Calculated properties

When Ga3Al3P5As in P3m1, No. 156 (on the lattice of In3Al3P5As) is calculated with GGA-PBEsol, the mean NN distance is 2.464 Å and the average nearest-neighbor distance at the 4-coordinate Ga site is 2.472 Å.

We ran LDA on MnS2 in Pa-3 (spins alternating (001) planes) (remark: doubtful: it includes the strain energy of another functional's geometry) and found that its total energy relative to the ferromagnetically initialized calculation is 17.75 meV per Mn atom.

We ran HSE06@PBE on gamma-Si3N4 in Fd-3m and found that its calculated band-gap energy is 4.67 eV. In experiments on it, the band gap is 4.8 eV (cubic spinel, powder, soft X-ray absorption and emission spectroscopy).

When C2Si3 in R3m, No. 160 is calculated with GFN1-xTB (tight binding), the volume per atom is 13.0 Å^3/atom.

When Mg2Zn5O7 in R3m, No. 160 (at 12 GPa) is calculated with r²SCAN, the ΔV/V is -6.875 %.

We ran MACE-MPA-0 (machine-learned potential) on Ni3Pd in Fm-3m, No. 225 (at 4 GPa) (remark: without LO-TO splitting) and found that its maximum zone-center phonon frequency (no LO-TO splitting) is 233 1/cm.

We ran HSE on Mg5ZnP2BiAs in Amm2, No. 38 and found that its calculated minimum direct band gap is 0.948 eV.

When stannite Cu2HgSiTe4 in I-42m is calculated with r²SCAN+D3(BJ), the calculated minimum direct band gap is 0.366 eV.

We ran GGA-PBE on a 2D sheet of BiAsS3 (on the lattice of BiSbS3) and found that its ionization potential (IP) is 6.18 eV.

When PtSb2 in P-3m1, No. 164 is calculated with WC, the DOS near E_F (about ±0.4 eV) is 0.509 states/eV per atom.

When Nb2Mo2CN3 in P3m1 is calculated with GGA-PBEsol, the volume per atom is 10.3 Å^3/atom.

When Hf3V2CN4 in R-3m, No. 166 is calculated with LDA, the crystal density is 11.58 g cm⁻³, the mean NN distance is 2.147 Å, the a-axis length is 3.075 Å, the c-axis lattice parameter is 37.06 Å and the average nearest-neighbor distance at the 6-coordinate Hf site is 2.201 Å.